DFT results

We ran HSE on the (10-10) surface of YNi2CuGa4 (space group R-3m) (5.8 Å film) and found that its calculated band gap Eg is 0.00 eV. When BaRhCoSn2 (space group P4/nmm) is calculated with HSE, the calculated band gap Eg is 0.00 eV. We ran GGA-PBEsol on Au5CuSn6 (10-10) (space group P-31m) (film thickness 19.3 Å) and found that its calculated band gap Eg is 0.00 eV. When Zr2MoAu (110) (space group P4/mmm) (film thickness 9.6 Å) is calculated with WC, the calculated band gap Eg is 0.00 eV. We ran DD-r2SCANH on Li6P2Te7Se (space group Pm) and found that its calculated band gap Eg is 1.90 eV. We ran HISS on BeZnS2 (100) (space group Pna2_1) (film thickness 6.2 Å) and found that its calculated band gap Eg is 4.80 eV. When Ba4Sr2Ca3 (100) (space group C2/m) (film thickness 9.4 Å) is calculated with GGA-PBEsol, the calculated band gap Eg is 0.00 eV. We ran HSE12s on a free-standing 2D crystal of AsSe2 (space group C2/m) (thickness of 2 layers) and found that its calculated band gap Eg is 1.32 eV. When BaAg2Zn2 (100) (space group I4/mmm) (film thickness 4.7 Å) is calculated with HSE, the calculated band gap Eg is 0.00 eV. We ran HSE06+D3(BJ) on Hf2TiSe2Te4 (space group C2/m) and found that its calculated band gap Eg is 0.00 eV. When AgPbSeF (101) (space group P4/nmm) (film thickness 11.2 Å) is calculated with HISS, the calculated band gap Eg is 2.10 eV. We ran DFT-LDA on CuBSSe (010) (space group Cc) (film thickness 14.4 Å) and found that its calculated band gap Eg is 1.23 eV. When Ru2CoNi3 (11-20) (space group P3m1) (film thickness 7.8 Å) is calculated with HSE, the calculated band gap Eg is 0.00 eV. When CaAu3Sn3 (space group P2_1/m) is calculated with HSE, the calculated band gap Eg is 0.00 eV. We ran r²SCAN on Pd6AgBi (space group P4/mmm) and found that its calculated band gap Eg is 0.00 eV. When the (001) surface of Ca2AgGaN (space group P21/m) (14.7 Å film) is calculated with GGA-PBEsol, the calculated band gap Eg is 0.00 eV. We ran r²SCAN on Y2PtTe (11-20) (space group R-3m) (film thickness 10.2 Å) and found that its calculated band gap Eg is 0.00 eV. When bulk ScAu2Al (Fm-3m) is measured, the band gap is 0 eV (a metal, no gap). We ran HSE on the (110) surface of ScAu2Al (space group Fm-3m) (4.6 Å film) and found that its calculated band gap Eg is 0.00 eV. We ran HSE on In3GaAl2N6 (space group C2) and found that its calculated band gap Eg is 2.19 eV. We ran r²SCAN on Mo3Rh (space group Pm-3n) and found that its calculated band gap Eg is 0.00 eV. When BiSbV2O8 (space group Pnc2) is calculated with HSE, the calculated band gap Eg is 3.28 eV. We ran optPBE-vdW on a thin (001)-oriented layer of SrCuSn2 (≈9-Å-thick layer) and found that its calculated band gap Eg is 0.00 eV. When Co5CuAl6 (010) (space group Cmmm) (film thickness 18.2 Å) is calculated with vdW-DF2, the calculated band gap Eg is 0.00 eV. We ran GGA-PBEsol on the (001) surface of Mg4Pt2Ga3 (space group C2/m) (10.9 Å film) and found that its calculated band gap Eg is 0.00 eV. When La3In2Ga2 (010) (space group C2/m) (film thickness 8.3 Å) is calculated with HSE12, the calculated band gap Eg is 0.00 eV. When PbSnPo2 (11-20) (space group R-3m) (film thickness 6.9 Å) is calculated with MS0, the calculated band gap Eg is 0.00 eV. When the (110) surface of Ba2SrGa (space group P4/mmm) (14.5 Å film) is calculated with MS-PBEl, the calculated band gap Eg is 0.00 eV. We ran HSE on CdAlSbSe (11-20) (space group R3m) (film thickness 15.2 Å) and found that its calculated band gap Eg is 1.70 eV. When the (100) surface of RbCuF3 (space group I4/mcm) (8.8 Å film) is calculated with HSE, the calculated band gap Eg is 0.00 eV. When CrTi2ZrN4 (11-20) (space group R3m) (film thickness 7.6 Å) is calculated with r²SCAN, the calculated band gap Eg is 0.00 eV. We ran r2SCAN+SOC on BaScAs (space group P4/nmm) and found that its calculated band gap Eg is 0.00 eV. We ran HISS on MgCo4Ge6 (001) (space group I-42m) (film thickness 12.9 Å) and found that its calculated band gap Eg is 0.00 eV.